Simulation summary

* interstitial hydrogen in amorphous indium tungsten oxide (In:W = 14:1), site-averaged value: HISS (remark: a learned potential made the glass; not checked against measurements) lowest single-hop barrier (charge +1, the proton moves to another O) 0.62 eV
* the reaction HCO* → CO* + H* on Hf/N-terminated HfN(100): harmonic transition-state theory on optB88-vdW//rev-vdW-DF2 (remark: the same calculation in rev-vdW-DF2 missed its lab check on barriers; no saddle was found on the path) log10 of the forward rate constant in s⁻¹ (200 °C) 6.2, log10 of the forward rate constant in s⁻¹ (300 °C) 7.6, log10 of the forward rate constant in s⁻¹ (400 °C) 8.7, log10 of the backward rate constant in s⁻¹ (300 °C, per site at unit coverages) 7.7
* Fe_6 cluster adsorbed on a freestanding MoS2 monolayer with a top-side S vacancy concentration of 1/16, best structure from the search, no reaction with the substrate: GGA-PBEsol (remark: the same calculation in r2SCAN+rVV10 missed its lab check; each separated part has a vacancy of its own) binding energy per atom against isolated adatoms (positive if bound) -0.03 eV, energy to detach one atom as an isolated adatom -0.05 eV
* wurtzite AlN (space group P63mc), Re on Al's site, net spin 0 μB at charge 0 and 1 μB at charge -1, in a metastable form at charge -1: DD-r2SCAN + one-dimensional multiphonon theory with HSE06 coupling (remark: such values missed their lab check badly, and real capture can be far faster) direct multiphonon capture cross-section at 300 K (electron capture at charge 0) 1.7e-17 cm²
* hexagonal AlCTi2 (space group P63/mmc, No. 194), Ni substituting for C: PBEsol on r2SCAN geometries (remark: not checked against measurements) solution energy (against bulk Ni and diamond) 3.11 eV
* InF3(01-12), reaction In* + F* + CH3SH(g) → In(SCH3)* + HF(g) at a top In atom (originally bonded to 6 F), A = 1.17 nm² per surface cell: r2SCAN+rVV10 (remark: not checked against measurements) reaction energy of the ligand's uptake -0.31 eV
* gallium zinc oxide (amorphous, 5 Ga per 1 Zn), O atom (bonded to 4 Ga; to 3 Ga without the defect; 2.56 Å from the defect) at interstitial H (charge -1; as H on metal; nearest metals Zn at 1.7 Å, Ga at 1.7 Å, Zn at 2.8 Å, Ga at 3.1 Å and Ga at 3.1 Å): HSE06 on r2SCAN geometries (remark: such values missed their lab check; a learned potential made the glass; usually not the lowest form at this charge; the sign means little, as η is near 1) quadrupole coupling C_Q of ¹⁷O -1.72 MHz
* one P atom on free-standing monolayer h-BN with a four-atom hole (one N and its three neighbours), at its landing spot on the sheet: r2SCAN+rVV10 (remark: bonds of the sheet break open) distance from the sheet's mid-plane 0.04 Å, Bader charge of P 1.97 e, magnetic moment in the PAW sphere of P 0.01 μB, shortest distance from the guest P to the sheet's N 1.61 Å, largest displacement of an atom of the sheet 0.52 Å, net spin moment 1 μB
* Pd5/Ti(0001), best structure from the search, no reaction with the substrate: r2SCAN+rVV10 (remark: this method missed its lab check; a larger cell may hold a lower, longer shape; the slab's magnetism may be an artefact) binding energy per atom against isolated adatoms (positive if bound) 0.26 eV, energy to detach one atom as an isolated adatom 0.37 eV, binding energy per atom against free atoms (positive if bound) 5.24 eV, energy to split into adsorbed clusters of 3 and 2 atoms 0.49 eV
* SiH(NMe2)3 adsorbed on hydroxylated monoclinic HfO2(001), with 7.6 bridging OH per nm², coverage 0.95 per nm², intact: r2SCAN+rVV10 net Bader charge on the adsorbate 0.08 e, vacuum level shift on adsorption -0.81 eV
* alpha-Al2O3 (space group R-3c), Cl on O's site next to Y on Al's site, charge 0, spin 1/2, about C1 symmetry, nucleus: Y with 8 O at 2.09 to 3.07 Å and 1 Cl at 2.44 Å, part of the defect and with the most spin: HSE (remark: hardly checked against measurements for such a metal; this charge is never the stable one; the orbital term is left out, and may be large; the isotropic part lacks core polarization) isotropic ⁸⁹Y hyperfine coupling a 4.73 MHz, axial ⁸⁹Y hyperfine coupling b (A∥ = a + 2b) 5.64 MHz
* gallium zinc oxide (amorphous, 2 Ga per 1 Zn), 12 O atoms (those within 4 Å of the defect) at an O vacancy (charge +2; the missing O was bonded to 2 Ga and 1 Zn; nearest metals Zn at 1.8 Å, Ga at 2.1 Å, Ga at 2.6 Å, Zn at 3.0 Å and Ga at 3.3 Å): r²SCAN (remark: not checked against measurements; a learned potential made the glass; without the cell's charged background, about 0.2 eV higher per unit of positive charge) mean initial-state O 1s binding-energy shift (relative to the same atoms without the defect) 0.19 eV
* O vacancy near the interfaces of HfO2 over SiO2 on Si(001), a-HfO2 region, 0.9 Å from interface 3 (second interface of SiO2 with HfO2), 2-fold Hf, 1-fold Si coordinated: TASK (remark: one site in one model; includes a wider rearrangement of the stack; its rebonding leaves an atom further out short of a bond; not converged with the cell's size; a lower structure may be missing; the same calculation in HSE06 missed its lab check) transition level above valence band of Si (+2/0) 0.66 eV
* TaN (space group Fm-3m), free-standing 0.64 nm thick (111) film, 5 atomic layers, both faces Ta-terminated: RPBE on rescaled r2SCAN geometries density of states at the Fermi level 0.434 states/(eV atom)
* O vacancy near the interface of amorphous HfO2 on monolayer WS2, interface 1, depth 4.2 Å into a-HfO2, 3 hafnium neighbors: HSE06+D3(BJ) (remark: one site in one model; one charge is only metastable; this method missed its lab check; includes rebonding) mass-weighted displacement ΔQ between the charge states (+1/0) 4.2 amu^½ Å
* the aqueous cleavage of the Si-Si bond of SiF3-SiH(SiH3)2 (a cluster model of silicon) by F⁻, 3 further explicit waters, etchant at 1 mol/L, associative path: LC-ωPBE-D3(BJ)/SMD//B3LYP-D4 (remark: this method missed its lab check; in ωB97M-V/SMD it lies below a neighboring minimum, so is no barrier from that side) Gibbs energy of the fourth transition state relative to the separated reactants (2 H transfers, 25 °C) 26.3 kJ/mol
* amorphous In-Ga-Zn oxide (In:Ga:Zn = 2:1:1), O atom (bonded to 1 In, 1 Ga and 1 Zn; 3.23 Å from the defect) at interstitial H (charge -1; as H on metal; nearest metals In at 1.8 Å, In at 1.9 Å, Zn at 2.7 Å, Zn at 3.0 Å and In at 3.2 Å): HSE06 on r2SCAN geometries (remark: such values missed their lab check; a learned potential made the glass; usually not the lowest form at this charge) quadrupole coupling C_Q of ¹⁷O 2.02 MHz
* first transition state for H3PO4-assisted hydrolysis of the Si–O bond in Si(OSiH3)(OH)2-OH (SiO2 cluster model) in aqueous solution, 3 further explicit waters, etchant at 1 mol/L, associative path; at this point: Si-O forms and H transfer: B3LYP-D4/C-PCM Si-O distance (bond to the leaving group) 1.792 Å, magnitude of the imaginary frequency 637 cm-1, Si-O distance (forming bond) 2.003 Å, angle between the forming bond and the bond to the leaving group 175 degrees
* Si(111), with one H on each top Si atom, etch step (*Si)3Si• + C2F6(g) → (*Si)3SiF + CF3(CF2)(g) (the dangling bond taking F from C2F6), 1.15 nm² cell: r2SCAN+rVV10 (remark: this method missed its lab check on barriers; semilocal DFT tends to lower or remove radicals' barriers) activation barrier (from the adsorbed state) 1.05 eV, transition-state energy (relative to the separated reactants) 0.88 eV, reverse barrier (from the adsorbed products) 1.61 eV, overall barrier (largest rise from any state to a later one, desorption included) 1.05 eV
* gas-phase silylation reaction Rh(CH2CHCH2)3 + Si2Cl6 → Rh(CH2CHCH2)2(SiCl3) + SiCl3CH2CHCH2: transition-state theory with Eckart tunneling on r2SCAN-D4//ωB97X-D3(BJ) (remark: not checked against measurements; part of the path wasn't followed, so the barrier may be higher) log10 of the rate constant in cm³ molecule⁻¹ s⁻¹ (100 °C, high-pressure limit) -35.7, log10 of the rate constant in cm³ molecule⁻¹ s⁻¹ (200 °C, high-pressure limit) -31.6, log10 of the rate constant in cm³ molecule⁻¹ s⁻¹ (300 °C, high-pressure limit) -29.0, log10 of the rate constant in cm³ molecule⁻¹ s⁻¹ (400 °C, high-pressure limit) -27.1
* Pca2₁ ZrO2 with La on 6.25% and Nb on 6.25% of the cation sites, (001) epitaxial film, biaxial strain of -2%, alloy modelled by one Zr28La2Nb2O64 SQS, spatially uniform switching by oxygen transit through the metal planes, via Pbcm: r2SCAN+rVV10 mean travel of the anions relative to the cations 0.707 Å, effective charge of an anion over its travel -1.95 e
* adsorbate-free In2O3(111) in the bixbyite structure, surface In atom (bonded to 5 O, and to O of the adsorbate; 0.9 Å below the adsorbate-free surface's top heavy atom; one of 2 alike) beside reacted HCOOH (split into CHO2 (on In) and H (on O)), adsorbate coverage of 0.56 per nm²: PBEsol ΔSCF on r2SCAN+rVV10 geometries (remark: its calibration, in a metal, may not carry over; other products may be lower) core-level In 3d5/2 binding energy (from the vacuum level of the adsorbate-free surface, calibrated to one measured line) 449.50 eV
* indium zinc oxide (amorphous, 5 In per 1 Zn), O atom (bonded to 4 In; 2.77 Å from the defect) at an O vacancy (charge +2; the missing O was bonded to 3 In and 1 Zn; nearest metals In at 2.2 Å, In at 2.3 Å, Zn at 2.7 Å, In at 2.7 Å and In at 3.4 Å): r²SCAN (remark: not checked against measurements; a learned potential made the glass; without the cell's charged background, about 0.2 eV higher per unit of positive charge; with the core hole its sign may differ) initial-state O 1s binding-energy shift (relative to its element's mean in the defect-free film) -0.01 eV, initial-state O 1s binding-energy shift (relative to the same atom without the defect) 0.04 eV
* Ir substituting for one Pd atom in the first layer of the Pd(100) surface: r2SCAN+rVV10 on rescaled rev-vdW-DF2 geometries (remark: the same calculation in rev-vdW-DF2 missed its lab check on pure metals) substitution energy (Ir taken from solid Ir, Pd returned to solid Pd) 0.94 eV, segregation energy (from the like site 3.9 Å deep, negative if this site is favored) 0.59 eV
* wurtzite Al0.86B0.14N(0001) film sandwiched between N-terminated TiN(111) electrodes under short-circuit conditions, single-domain film of 8 cation layers, zigzag-chain ordering of the minority cation, NaCl-type TiN coherently strained to the film: TASK on r2SCAN+rVV10 geometries (remark: the same calculation in r2SCAN+rVV10 missed its lab check; an electrode reconstructed; an interface reacted; includes any change in the interface's bonding) change in the electron barrier on polarization switching (pointing away from the electrode minus toward it) -0.03 eV
* amorphous In-Zn oxide (In:Zn = 1:1), H atom (neighbours Zn at 1.64 Å (which has 3 O), In at 1.93 Å (5 O), Zn at 2.19 Å (4 O); nearest O at 2.57 and 2.62 Å) at interstitial H (charge -1; as H on metal; nearest metals Zn at 1.6 Å, In at 1.9 Å, Zn at 2.2 Å, In at 3.2 Å and In at 3.2 Å): HSE06 on r2SCAN geometries (remark: such values missed their lab check, which had only other elements; a learned potential made the glass; usually not the lowest form at this charge) quadrupole coupling C_Q of ²H 0.053 MHz, field-gradient asymmetry η 0.82
* metathesis reaction Al(C2H5)F2 + Zn(C2H5)2 → Al(C2H5)2F + Zn(C2H5)F in the gas phase: ωB97X-D3(BJ) Al-C distance (new bond in the first product) 1.95 Å, Al-C Mayer bond order (new bond in the first product) 1.05, Hirshfeld charge on the Al in the first product 0.63 e, Zn-F distance (new bond in the second product) 1.76 Å, Zn-F Mayer bond order (new bond in the second product) 0.79, Hirshfeld charge on the Zn in the second product 0.56 e
* Pt (space group Fm-3m), (100) surface, unreconstructed: GGA-PBEsol (remark: not checked against measurements) work function 5.81 eV; vs experiment: work function = 5.82 eV ((100) face)
* InGaZnO4, recoiling O atom, layered, Ga/Zn-ordered structure, axes b < a < c, bonded to 2 Ga and 2 Zn, 182-atom cell at 0 K, kicked along [-0.03 -1 -0.16], 44° from pointing at a bonded neighbour, on a line that passes 0.7 Å from the Ga atom 3.9 Å ahead, one trajectory after a recoil of 17.2 eV: r2SCAN molecular dynamics (remark: may be off, as a trajectory didn't conserve energy well) kinetic energy of the struck atom (at 3.12 fs) 15.82 eV, kinetic energy of the struck atom (at 3.91 fs) 15.06 eV, kinetic energy of the struck atom (at 5.5 fs) 13.20 eV, kinetic energy of the struck atom (at 8.9 fs) 10.23 eV, kinetic energy of the struck atom (at 12.78 fs) 8.72 eV, kinetic energy of the struck atom (at 19.33 fs) 5.89 eV
* LiNbO3-type LiO3Ta, Ga substituting for Ta: G0W0@r2SCAN + r2SCAN relaxation energies (remark: the carriers may be the host's own; a charge may not be stable; the host's gap is unsure; the carriers probably lie mostly on the host's atoms; a doubtful quasiparticle; not converged with the cell's size; not checked against measurements) transition level above valence band (+4/+3) 0.25 eV
* β-Si3N4(0001) with 6.0 NH2 and 6.0 NH per nm², band of the twist of NH2 bonded to two Si (mixed with the Mo-N stretch of N bonded to Mo and Si; one mode per cell) at the reacting site before the step N-MoCl4* + NH3 → N-MoCl3(NH2)* + HCl (earlier: MoCl5 binds at N-H and loses Cl as HCl; one surface proton had also moved), 1.5 nm² cell: r2SCAN+rVV10 (remark: not checked against measurements) infrared intensity (per cell, field normal to the surface) 51 km/mol
* monoclinic ordered Ga0.125Al0.875N (space group Cm, No. 8), K substituting for Al, atomically ordered alloy, substitution at the 2a Wyckoff site, 4 neighbouring N atoms, average site–N distance 1.90 Å: r2SCAN with HSE06 band edges (remark: a lower state may be missing; a further charge may be stable) highest stable charge 0.00 e, lowest stable charge -2 e